First-principles data

| compound | symmetry | theory | calculated Eg^dir [eV] | experimental value |
|---|---|---|---|---|
| BiSbSe2Te | R3m | HSE06 hybrid DFT | 0.688 | BiSbSe2Te (tetradymite solid solution, R-3m): band gap = 0.3 eV (77 K, scanning tunneling spectroscopy) |